Computed values

At the HSE06 level, Ba2CN2Cl2 (C2/m) shows a conduction-band effective mass of 0.47 m0.

At the r²SCAN level, Ga4PAsBiSb (Pm) shows an average nearest-neighbor distance at the 4-coordinate Ga site of 2.558 Å.

According to GGA-PBEsol, Fe4MnCoPt4Ni2 (P4mm) has a net spin moment of 1.60 Bohr magnetons per atom.

According to GLLB-SC, NaHSe (P2_1/m) (applied [001]–[010] shear of +0.75%) has a conduction-band effective mass of 0.35 m0.

At the AK13 level, thortveitite-type In2Si2O7 ((010) biaxial strain, ε = -4.5%) shows a calculated bandgap of 4.37 eV.

At the LDA level, CaRhAs (P213) shows an electronic DOS in a window of about ±0.4 eV centered on the Fermi energy of 0.340 states/eV per atom.

According to r²SCAN, NaUO4 (R-3m) has a unit cell dimension a of 3.978 Å, a unit-cell edge length c of 17.51 Å, a ρ of 6.747 g cm⁻³, a mean nearest-neighbour (NN) spacing of 2.115 Å, a minimum first-shell distance around O of 1.854 Å and a distance from oxygen to the furthest atom in its first coordination sphere of 2.302 Å. Experiment gives it a = 3.954, c = 17.66 Å (diffraction).

At the GGA-PBEsol level, delafossite ScCuO2 (R-3m) ((0001) biaxial strain, ε = +3%) shows a conduction-band effective mass of 0.69 m0.

At the rVV10 level, C18H10Cl2P2O4 (P21/c) shows a volume per atom of 11.1 Å3/atom.

According to r²SCAN, NiPt5Cu4 (P4/mmm) has a ρ of 15.95 g cm⁻³, a mean nearest-neighbour (NN) spacing of 2.626 Å, a unit cell dimension a of 2.743 Å, a unit-cell edge length c of 17.82 Å and an average nearest-neighbor distance at the 12-coordinate Ni site of 2.647 Å.

At the EAM (force field) level, Au4Ag3 (Immm) (remark: without LO-TO splitting) shows a top zone-centre optical mode of 159 cm-1.

At the SCAN level, NaAgH2S2 (Pm) (remark: doubtful: it includes the strain energy of another functional's geometry) shows a heat of formation of -0.47 eV/atom.

According to r²SCAN, Hg2Cd4S3Se3 (P3m1) ((0001) biaxial strain, ε = -0.8%) has a volume per atom of 27.1 Å3/atom.

According to rev-vdW-DF2, Fe2InGa3Se8 (C2) (nonmagnetic calculation) has a calculated bandgap of 0.00 eV.

At the HSE06 level, Ag2InSbSe4 (Fmm2) shows an energy difference ΔE with respect to the I-4 ordered configuration of -20.80 meV per atom.

At the r²SCAN level, V5CuCo4 (P4/mmm) (remark: without LO-TO splitting) shows a top zone-centre optical mode of 305 cm-1.

At the HSE06 level, Ca2YS3 (P-3m1) shows a heat of formation of -2.27 eV/atom.

According to GGA-PBEsol, Al2Ga4SbPAs4 (Cm) has an incompressibility of 68 GPa.

According to PET-OMat-S (machine-learned potential), TaWTi2C4 (C2/m) has a volume per atom of 10.5 Å3/atom.

At the PET-OMat-S (machine-learned potential) level, Ta2W3Ru4 (P-3m1) shows a lowest q = 0 optical phonon frequency ν_opt (minus sign if imaginary) of 72.67 cm-1.

According to r2SCAN-L, MnPtCu2 (I4/mmm) (parallel spins) has an electronic DOS in a window of about ±0.4 eV centered on the Fermi energy of 0.389 states/eV per atom, a spin polarisation of the electronic states near the Fermi level of -13.82 % and a highest spin moment of any atom of 3.879 μ_B.

According to rSCAN, A15 Cr3Pt (Pm-3n) (+2.25% biaxial strain in (111), no Poisson relaxation) has an electronic DOS in a window of about ±0.2 eV centered on the Fermi energy of 1.515 states/eV per atom.

According to r2SCAN+D3(BJ), C4H12Br4CuN2 (C2/c) has a volume per atom of 12.0 Å3/atom.

According to PBEsol+U, Mg2TiO4 (I4/mmm) has a calculated E_g^dir of 2.584 eV.

At the HSE06 level, HfTi2Pt4Sb4 (Ama2) shows a calculated bandgap of 1.35 eV.

According to LDA, ZrCuAl (Imma) (uniaxial strain ε = +3% along [010]) has an electronic DOS in a window of about ±0.2 eV centered on the Fermi energy of 1.151 states/eV per atom.

At the GGA-PBEsol level, Sc2Zr3Co2 (C2/m) (at 4.5 GPa) shows a volume per atom of 18.1 Å3/atom.

According to HSE06, BaFeNiP2 (F222) (remark: doubtful: the cell isn't fully relaxed) has an electronic DOS in a window of about ±0.4 eV centered on the Fermi energy of 0.144 states/eV per atom, a spin polarisation of the electronic states near the Fermi level of -30.64 % and a highest spin moment of any atom of 3.240 μ_B.

According to PET-MAD-S 1.6 (machine-learned potential), Mg2Si (Fm-3m) (uniaxial strain ε = +0.8% along [111]) has a lowest q = 0 optical phonon frequency ν_opt (minus sign if imaginary) of 266.9 cm-1.

At the rVV10 level, C5H5FBrN (P2_1/m) shows a volume per atom of 12.1 Å3/atom.

At the GGA-PBEsol level, TaMnIr2 (Pmmm) ((001) biaxial strain, ε = +0.75%) (remark: not the ground state) shows a net spin moment of 0.00 Bohr magnetons per atom.

At the PET-MAD-S 1.6 (machine-learned potential) level, RaBi2O6 (P-31m) shows a volume per atom of 17.8 Å3/atom.